| compound | symmetry | case | measured | theory | remark | result |
|---|---|---|---|---|---|---|
| Al2B2N3P | R3m | - | - | rev-vdW-DF2 | - | near-Fermi-level density of states (DOS, window half-width ≈ 0.2 eV) 0.065 states/eV per atom |
| Co7LiCu4 | Pmm2 | - | - | DFT-HSE06 | - | near-Fermi-level density of states (DOS, window half-width ≈ 0.4 eV) 0.304 states/eV per atom; spin polarization near the Fermi level -22.67 %; maximum local spin moment 2.079 μB |
| NaSbO3 | Cmcm | +2% uniaxial strain along [010] | - | DFT-r2SCAN | doubtful | hole conductivity effective mass (directional harmonic mean) 1.490 m_e |
| Cu2CdGeTe4 | I-4 | under biaxial strain of -3% in the (001) plane | - | HSEsol | - | theoretical band-gap energy 0.34 eV |
| BaLi2GeS4 | P-421m | - | BaLi2GeS4 (I-42m): band gap 3.66 eV (powder) | TASK | - | theoretical band-gap energy 0.00 eV |
| ScGaNb2O8 | P-1 | - | - | DFT-HSE06 | - | theoretical band-gap energy 4.88 eV |
| KUF6 | R-3 | - | - | DFT-r2SCAN | doubtful; without LO-TO splitting | maximum zone-center phonon frequency (no LO-TO splitting) 595 cm⁻¹ |
| Cu2CoS3 | Pmmn | -0.5% axial strain in the [001] direction | - | DFT-r2SCAN | - | longest center-to-vertex distance in the Cu coordination polyhedron 2.299 angstrom |
| Ta5Ag3 | C2/m | keeping the Mo5Ag3 lattice | - | WC | - | near-Fermi-level density of states (DOS, window half-width ≈ 0.2 eV) 0.757 states/eV per atom |
| SrPdSb3 | I4mm | - | - | PET-OMat-S (machine-learned potential) | - | G_Hill 13.34 GPa; VRH Young's modulus 37.20 GPa; c11 84.02 GPa; c12 49.77 GPa; c13 44.39 GPa; c33 82.27 GPa |
| TaCo3 | I4/mmm | - | - | MACE-MPA-0 (machine-learned potential) | - | formation energy per atom -0.18 eV/atom |
| Nb5CN4 | R-3m | at a pressure of 6 GPa | - | DFT-r2SCAN | - | relative volume change -1.836 % |
| PtNO2F6 | Cmmm | +1.6% axial strain in the [010] direction | - | r2SCAN-L | - | magnetic moment per atom 0.10 μ_B/atom |
| Zn6CTeCl6 | P4/mmm | - | - | DFT-r2SCAN | - | mass per unit volume 4.570 g cm⁻³; avg. NN distance rNN 2.429 angstrom; unit-cell edge length a 5.107 angstrom; c 10.37 angstrom; mean first-shell distance at the Zn site 2.519 angstrom |
| Hf2RuGe2 | P4/mbm | - | - | DFT-PBEsol | - | theoretical band-gap energy 0.00 eV |
| C12H12N2Te2 | P-1 | +1.5% axial strain in the [001] direction | - | HSE06+D3(BJ) | - | electron effective mass 1.10 m_e |
| BaMoS4 | I41/a | - | - | DFT-PBEsol | - | formation energy per atom -0.99 eV/atom |
| CBr3F3Ge | C2/m | at 3 GPa | - | r2SCAN+D3(BJ) | - | electron effective mass 1.40 m_e |
| AgAu5In4Sb4 | P-1 | at 3 GPa | - | DFT-PBEsol | - | near-Fermi-level density of states (DOS, window half-width ≈ 0.4 eV) 0.368 states/eV per atom |
| Cu9In2Ge | P4/mmm | under biaxial strain of +2% in the (110) plane | - | DFT (LDA) | - | cell volume per atom 12.9 A^3/atom |
| C18H12N4 | P-1 | at 1 GPa | - | r2SCAN+D3(BJ)-ATM | doubtful | hole conductivity effective mass (directional harmonic mean) 0.643 m_e |
| NiAg2Mn2O6 | R3 | - | - | AM05 | - | maximum local spin moment 2.605 μB |
| IrCo5Ni4 | P3m1 | - | - | DFT-PBEsol | - | cell volume per atom 11.0 A^3/atom |
| Cd4Zn2S3Te3 | P3m1 | - | - | DFT-PBEsol | - | c44 14.39 GPa; isotropic Poisson ratio (VRH) 0.348; longitudinal acoustic velocity (polycrystalline average) 3.782 km/s; polycrystalline transverse sound velocity 1.826 km/s; Debye temperature from elastic constants 203.1 K |